Simulation summary

formula, space group, system, theory, V/N [Å³ per atom], expt.
W₄CrN₅, "I4/m, #87", at 3 gigapascals, r²SCAN, 10.0, -
CsNiCl3-type cesium cadmium tribromide, -, -, PET-OMAD-S (machine-learned potential), 33.7, "CsCdBr3 (P63mc): volume = 34.87 Å³/atom (293 K, diffraction)"